Computed values

AM05 run on scandium digermanide (space group Cmcm, No. 63) finished: computed energy band gap = 0.00 eV [lab value: band gap 0 eV (a metal, no gap)]
PBEsol run on Ba2Sc2O5 (space group P4/mmm, No. 123), pressurized to 6 GPa finished: volume = 14.6 Å^3/atom
LDA run on MgZr3N (space group Pm-3m, No. 221) finished: lowest q = 0 optical phonon frequency ν_opt (minus sign if imaginary) = 177.2 1/cm
SCAN run on TaPd (space group P4/nmm, No. 129) finished: volume = 16.1 Å^3/atom
PET-OMat-S (machine-learned potential) run on Sr2RhAl (space group R3m, No. 160) finished: volume = 33.6 Å^3/atom
PBEsol run on CdCu (space group P-6m2, No. 187) finished: stiffness matrix element C13 = 82.04 GPa, stiffness matrix element C33 = 188.1 GPa, stiffness matrix element C44 = 46.13 GPa, Poisson's ratio (Hill) = 0.360, aggregate compressional wave velocity V_P = 3.991 km s⁻¹, transverse wave speed c_T in a polycrystalline solid = 1.866 km s⁻¹
PET-OMAD-S (machine-learned potential) run on Nb4Ti3Mo2 (space group P-3m1) finished: lowest q = 0 optical phonon frequency ν_opt (minus sign if imaginary) = 89.00 1/cm
r2SCAN run on ZrGaAl (space group Pmma) finished: DOS near E_F (about ±0.2 eV) = 0.312 states/eV per atom
r2SCAN run on LaYSc2Au4Ga4 (space group C2/m, No. 12) finished: mean Y–neighbor distance (14 nearest neighbors) = 3.325 angstrom, mean La–neighbor distance (14 nearest neighbors) = 3.348 angstrom
AM05 run on ScReNi4 (space group F-43m) finished: DOS near E_F (about ±0.2 eV) = 1.456 states/eV per atom, spin polarization near the Fermi level = 4.87 %, maximum spin magnetic moment on a single atom = 0.991 μ_B
GFN1-xTB (tight binding) run on SnGeSi4 (space group I-4m2), -0.75% biaxial strain in the (001) plane finished: E(ε) − E(0) = 0.855 meV/atom, average in-plane stress (σ_xx + σ_yy)/2 (tensile > 0) = -0.776 GPa
LDA run on Co2FeSn (space group P4/mmm) finished: total magnetic moment per atom = 1.30 μ_B/atom [lab value: Co2FeSn (Fm-3m): saturation moment per atom 1.295 μB (film, 5 K, magnetometry)]
SCAN+rVV10 run on LaPdAs (space group I41md) finished: computed energy band gap = 0.00 eV
r2SCAN run on beryllium telluride (space group P4_2/mnm, No. 136), -2% strain applied along the [110] axis finished: lattice parameter a = 6.845 angstrom, lattice parameter c = 4.025 angstrom, D_calc = 4.813 g cm⁻³, average nearest-neighbor distance = 2.425 angstrom, shortest Be–X distance (X in the first shell) = 2.421 angstrom, maximum distance from Be to its first-shell neighbors = 2.471 angstrom [lab value: unstrained BeTe (F-43m): density 5.09 g/cm³]
mBEEF run on ζ′-Au5Sn finished: computed energy band gap = 0.00 eV [lab value: band gap 0 eV (a metal, no gap)]
PBEsol run on VPt2Al (space group Fm-3m, No. 225) (remark: doubtful: the cell is unstable against strain in DFT) finished: stiffness matrix element C11 = 154.3 GPa, stiffness matrix element C12 = 239.7 GPa, stiffness matrix element C44 = 64.44 GPa
HSE06 run on FeRu3Ga12 (space group Amm2, No. 38), +1.2% (001) biaxial strain finished: computed minimum direct band gap = 1.267 eV, E(ε) − E(0) = 3.659 meV/atom, average in-plane stress (σ_xx + σ_yy)/2 (tensile > 0) = 2.828 GPa
r2SCAN+D3(BJ) run on MgGeP2 (space group I-42d), +2.4% uniaxial strain along [001], other dimensions held finished: total (electronic + ionic) dielectric constant = 10.7
r2SCAN run on Ti3LiAl2 (space group Cmmm, No. 65) finished: D_calc = 3.518 g cm⁻³, average nearest-neighbor distance = 2.819 angstrom, lattice parameter a = 4.020 angstrom, unit-cell parameter b = 12.12 angstrom, lattice parameter c = 3.962 angstrom, average distance from the Li site to its 12 nearest neighbors = 2.837 angstrom
MACE-MPA-0 (machine-learned potential) run on SrMgIn2 (space group Fm-3m) finished: aggregate compressional wave velocity V_P = 2.972 km s⁻¹, transverse wave speed c_T in a polycrystalline solid = 1.430 km s⁻¹, Debye temperature from elastic wave velocities = 157.7 K
HSE06+D3 run on AsOF (space group P-1, No. 2), pressurized to 2 GPa finished: computed minimum direct band gap = 5.098 eV
PBEsol run on ZrTa2TiB4 (space group Pmm2, No. 25) finished: computed energy band gap = 0.00 eV
HSE06 run on CsK3Ag2As2 (space group Pm, No. 6) finished: formation energy per atom = -0.43 eV/atom
PBEsol run on cobalt digermanide (space group Fm-3m, No. 225) finished: formation energy per atom = -0.21 eV/atom
vdW-DF3-opt2 run on ZrCu5P (space group P4/mmm, No. 123) finished: DOS near E_F (about ±0.2 eV) = 0.666 states/eV per atom
PBEsol run on Na4AuIBrCl (space group P2/m, No. 10) finished: total (electronic + ionic) dielectric constant = 7.7
LDA run on barium hexafluorostannate (space group R-3, No. 148) finished: formation energy per atom = -3.39 eV/atom
revM06 run on ThSeF2 (space group Pmmn), on the lattice of ThSF2 finished: computed energy band gap = 5.25 eV
LDA (VWN) run on CuSn2 (space group C2/m, No. 12) finished: computed energy band gap = 0.00 eV
MACE-MPA-0 (machine-learned potential) run on PdSn2 (space group Fm-3m, No. 225) finished: bulk modulus = 72 GPa
PBEsol run on KNa2VO4 (space group I-42m, No. 121) finished: stiffness matrix element C33 = 41.20 GPa, stiffness matrix element C44 = 21.99 GPa, Poisson's ratio (Hill) = 0.312, aggregate compressional wave velocity V_P = 4.984 km s⁻¹, transverse wave speed c_T in a polycrystalline solid = 2.603 km s⁻¹, Debye temperature from elastic wave velocities = 351.5 K
rVV10 run on Nb3Sn2S5Se5 (space group P3m1, No. 156) finished: stiffness matrix element C33 = 46.33 GPa, stiffness matrix element C44 = 11.74 GPa, Poisson's ratio (Hill) = 0.256